Calculated properties

We ran TASK on the calcium magnesium nitride Ca2MgN2 (No. 12) (under biaxial strain of +1% in the (001) plane, other dimensions fixed) and found that its theoretical bandgap energy is 1.34 eV. When Pt5Au intermetallic (No. 123) (under biaxial strain of -1.2% in the (001) plane) is calculated with r2SCAN, the cell length a is 2.759 Å, the unit-cell parameter c is 12.26 Å, the ρ is 20.86 g cm⁻³, the ⟨d_NN⟩ is 2.759 Å, the distance from platinum to the closest atom in its first coordination shell is 2.759 Å and the longest Pt–neighbour distance in the first coordination sphere is 2.896 Å. We ran HSE06 on the barium lanthanum niobium oxide Ba2LaNbO6 (No. 12) and found that its formation energy is -3.11 eV atom⁻¹. When Cs4BeBi2 intermetallic (No. 166) is calculated with PBEsol, the average electron effective mass is 0.24 mₑ. We ran vdW-DF on yuanjiangite (AuSn) (under biaxial strain of -1.2% in the (0001) plane) (remark: without LO-TO splitting) and found that its highest-frequency Γ mode without LO–TO splitting is 133 cm⁻¹. When Ca5SSe4 (Immm) is calculated with PBEsol (remark: without LO-TO splitting), the highest-frequency Γ mode without LO–TO splitting is 265 cm⁻¹. When MgScRu intermetallic (No. 189) is calculated with MACE-MPA-0 (machine-learned potential), the isotropic shear modulus μ (Hill approximation) is 32.41 GPa, the VRH-averaged elastic modulus E is 88.00 GPa, the C11 is 148.0 GPa, the C12 is 106.8 GPa, the C13 is 75.83 GPa and the C33 is 126.8 GPa. When CuSiP2 (No. 115) is calculated with r²SCAN-L, the volume is 17.6 Å³/atom. When MgScRh4 intermetallic (No. 216) (with the lattice vectors of MgLaRh4) is calculated with HSE12+SOC, the DOS within ~0.2 eV of E_F is 0.601 states/eV per atom. When MgGa intermetallic (No. 187) is calculated with r2SCAN, the cell length a is 3.164 Å, the unit-cell parameter c is 4.457 Å, the ρ is 4.040 g cm⁻³ and the ⟨d_NN⟩ is 2.882 Å. When HfTaCS (No. 187) is calculated with r2SCAN, the ρ_ph(300 K) in the ab plane is 25.90 μΩ·cm, the phonon-limited resistivity along the c axis at 300 K is 68.48 μΩ·cm, the λ_e-ph is 0.690 and the electron mean free path at 300 K is 4.196 nm. We ran PBEsol on Mn2W (C2/m) and found that its volume is 12.5 Å³/atom. When the yttrium tin antimonide Y3SnSb4 (No. 221) is calculated with vdW-DF2, the bulk elastic modulus is 49 GPa. We ran PBEsol on the calcium tin selenide Ca3SnSe4 (No. 65) and found that its formation energy is -1.62 eV atom⁻¹. We ran LDA on Sn2As2Te5 (P-3m1) (+1% biaxial strain in the (0001) plane) and found that its volume is 28.8 Å³/atom. When Hf4LiCu intermetallic (No. 65) is calculated with r2SCAN, the ρ is 11.42 g cm⁻³, the ⟨d_NN⟩ is 2.868 Å, the cell length a is 4.509 Å, the lattice parameter b is 11.19 Å, the unit-cell parameter c is 4.519 Å and the average distance from the Hf site to the atoms in its nearest-neighbour shell is 3.056 Å. We ran PBEsol on In3Al2As4Sb (No. 44) (remark: without LO-TO splitting) and found that its highest-frequency Γ mode without LO–TO splitting is 342 cm⁻¹. When CaAgIn5 intermetallic (No. 123) is calculated with r2SCAN, the ρ_ph(300 K) in the ab plane is 16.60 μΩ·cm, the phonon-limited resistivity along the c axis at 300 K is 23.76 μΩ·cm, the λ_e-ph is 0.693 and the electron mean free path at 300 K is 6.955 nm. When MoRu2Cu intermetallic (No. 139) is calculated with MACE-MPA-0 (machine-learned potential), the bulk elastic modulus is 255 GPa. When the beryllium cadmium zinc sulfide BeCd2ZnS4 (No. 160) (-1.2% [11-20] uniaxial strain) is calculated with optB86b-vdW, the theoretical E_g (direct) is 1.442 eV. We ran r2SCAN on the strontium gold indium germanide SrAuIn2Ge (No. 107) (+1% [110] uniaxial strain) and found that its lowest zone-centre optic mode frequency (negative when imaginary) is 51.21 cm⁻¹. We ran PBEsol on Cs2CaMgBi2 (P-4m2) and found that its harmonic average of the effective mass of holes over crystal directions is 0.663 mₑ, its isotropic shear modulus μ (Hill approximation) is 9.69 GPa, its VRH-averaged elastic modulus E is 24.51 GPa, its C11 is 36.96 GPa and its C12 is 8.11 GPa. We ran PBEsol on WPt5 intermetallic (No. 189) (+2% [1-100] uniaxial strain) and found that its DOS within ~0.2 eV of E_F is 1.075 states/eV per atom, its strain-induced change in total energy is 4.962 meV atom⁻¹ and its uniaxial stress (+ tensile, − compressive) is 5.091 GPa. When InAl3P3Bi (No. 156) (at p = 4.5 GPa) is calculated with HSE06 (remark: without LO-TO splitting), the highest-frequency Γ mode without LO–TO splitting is 479 cm⁻¹. When the yttrium rhodium sulfide YRhS (No. 216) is calculated with r2SCAN, the theoretical bandgap energy is 0.00 eV. When Zr2PdSi2 (P4/mbm) is calculated with mBEEF, the formation energy is -0.96 eV atom⁻¹. When the rubidium gold copper sulfide Rb2AuCuS2 (No. 12) is calculated with r2SCAN, the volume is 31.9 Å³/atom. Experimentally, Nb (Im-3m) has a volume of 17.98 Å³/atom (diffraction). We ran HSE06 on Nb (Fd-3m) and found that its volume is 18.5 Å³/atom. When Ag2Ga2GeO6 (C2/m) (at 6 GPa) is calculated with r2SCAN (remark: without LO-TO splitting), the highest-frequency Γ mode without LO–TO splitting is 677 cm⁻¹. We ran rev-vdW-DF2 on the yttrium gallium nitride Y2GaN3 (No. 71) and found that its volume is 13.1 Å³/atom. When CdMg3S3Se (No. 160) is calculated with PBEsol, the volume is 23.9 Å³/atom. When HfNbMo6 intermetallic (No. 123) is calculated with PET-OMat-S (machine-learned potential) (remark: without LO-TO splitting), the highest-frequency Γ mode without LO–TO splitting is 247 cm⁻¹.